Simulation summary

Calculations on tetragonal LaSc₃Co₄Ge₂Si₂ [I4mm, tetragonal] (-1% (001) biaxial strain) with DFT-PBEsol yield a mean density of states in a window of roughly ±0.4 eV centred on EF of 0.829 states/eV per atom, a strain energy of 1.158 meV/atom and an avg. in-plane stress (+ = tension) of -1.190 GPa.
With DFT-r2SCAN, we obtain for monoclinic InAl₃N₂As₂ [Cm, monoclinic] (at a pressure of 3 GPa) an a-axis length of 12.62 Å, a lattice constant b of 3.706 Å, a c of 6.221 Å, a crystal density of 4.696 g/cc, an average nearest-neighbor distance of 2.052 Å and a min. In–1NN distance of 2.191 Å.
Calculations on OsAs6O12 [R-3] with rev-vdW-DF2 yield a volume per atom of 14.0 Å3/atom.
Calculations on trigonal titanium molybdenum tantalum oxide (TiMoTaO₆) [P3̄1c, trigonal] with DFT-r2SCAN (remark: doubtful) yield a hole effective mass (harmonic mean over directions) of 2.178 m_0.
Calculations on LaBiAl2O6 [P-3m1] with QSGW yield a computed VBM–CBM gap of 4.21 eV.
With DFT-PBEsol, we obtain for K3Ag3SbAs [R3m] (at 4.5 GPa) a median of the energy distribution of optical transitions of 2.505 eV.
Calculations on rhombohedral strontium tin lead oxide (Sr₈SnPbO₁₂) [R3̄, rhombohedral] with DFT-PBEsol yield a threshold energy for strong absorption (10 per micrometer) of 3.242 eV, a reflectance (589 nm) of 13.92 %, an index of refraction at 589 nm of 2.190, an extinction coefficient k at 589 nm of 0.000, an index of refraction at 193 nm of 2.266 and an extinction coefficient k at 193 nm of 0.807.
Calculations on hexagonal lithium niobium vanadium selenide (Li₂NbVSe₄) [P6̄m2, hexagonal] with PET-OMat-S (machine-learned potential) yield an E_form of -1.00 eV per atom.
With DFT-r2SCAN, we obtain for tetragonal cesium tin chloride (Cs₂SnCl₆) [I4/mmm, tetragonal] (P4/mnc symmetry prior to optimization) an E − E(Fm3̄m) of 0.01 meV/atom.
Calculations on tetragonal intermetallic Co₂Pt₂Ni₃Al₇ [P4/mmm, tetragonal] (ε_biax = +2% in the (001) plane, all other strains zero) with DFT-PBEsol yield a mean density of states in a window of roughly ±0.4 eV centred on EF of 0.487 states/eV per atom, a strain energy of 11.50 meV/atom and an avg. in-plane stress (+ = tension) of 6.912 GPa.
Calculations on A15 Cr₃Pt (+0.75% (111) biaxial strain) with rSCAN yield a mean density of states in a window of roughly ±0.2 eV centred on EF of 1.427 states/eV per atom.
Experiment gives GeTe (Fm-3m) at ambient pressure a volume of 26.81 Å³/atom (diffraction). With DFT (LDA), we obtain for rocksalt GeTe (at a pressure of 8 GPa) a volume per atom of 22.7 Å3/atom.
With rev-vdW-DF2, we obtain for orthorhombic CrFCl₂ [Immm, orthorhombic] an E_form of -1.72 eV per atom.
Calculations on rhombohedral potassium strontium beryllium fluoride (K₂SrBe₂F₈) [R3̄m, rhombohedral] with DFT-PBEsol yield a volume per atom of 13.2 Å3/atom.
Calculations on monoclinic Y₆As₂SbBi₃ [C2/m, monoclinic] (uniaxially strained by -1.5% along [100]) with PET-MAD-S 1.6 (machine-learned potential) yield a volume per atom of 28.5 Å3/atom.
With OFR2, we obtain for orthorhombic lanthanum ruthenium silicide (LaRu₂Si) [Cmcm, orthorhombic] a mean density of states in a window of roughly ±0.2 eV centred on EF of 0.630 states/eV per atom.
In the lab, C36H30N4 (P-1) at ambient pressure shows a volume of 10.29 Å³/atom (296 K, diffraction). With PBEsol+D3(BJ), we obtain for C36H30N4 [P-1] (at 2 GPa) a volume per atom of 8.1 Å3/atom.
With DFT-PBEsol, we obtain for hexagonal manganese germanide (MnGe) [P6/mmm, hexagonal] (spin-paired calculation) a volume per atom of 14.0 Å3/atom.
Calculations on monoclinic intermetallic Au₇Al₃ [C2/m, monoclinic] with DFT-PBEsol yield a volume per atom of 16.5 Å3/atom.
Calculations on orthorhombic vanadium selenide (VSe) [Cmcm, orthorhombic] (uniaxially strained by -1.5% along [010]) with DFT-PBEsol yield an a-axis length of 3.787 Å, a lattice constant b of 5.879 Å, a c of 5.993 Å, a crystal density of 6.468 g/cc, an average nearest-neighbor distance of 2.549 Å and a min. V–1NN distance of 2.549 Å.
In experiments on NbSe2 (P63/mmc), the bulk modulus is 41 GPa. With vdW-DF3-opt2, we obtain for cubic niobium selenide (NbSe₂) [Pa3̄, cubic] an incompressibility of 104 GPa.
Calculations on hexagonal barium palladium antimonide (BaPdSb) [P6₃/mmc, hexagonal] with PET-OMat-S (machine-learned potential) yield a single-crystal elastic constant C44 of 18.43 GPa, a Hill-averaged Poisson ratio of 0.342, a longitudinal sound speed in the polycrystalline material of 3.331 km/s, a S-wave velocity of the polycrystalline material of 1.632 km/s and a Debye temperature from elastic wave velocities of 174.3 K.
With GAM, we obtain for orthorhombic intermetallic Zr₂CoNi [Amm2, orthorhombic] a volume per atom of 16.8 Å3/atom.
Calculations on Cd3Hg2Se5 [Imm2] with DFT-HSE06 yield a computed lowest direct bandgap of 0.766 eV.